Computed values

Calculations on zincblende zinc oxide with PBE yield an average volume per atom of 12.3 Å3/atom. In the lab, ZnO (P63mc) shows a volume of 11.80 Å³/atom (diffraction).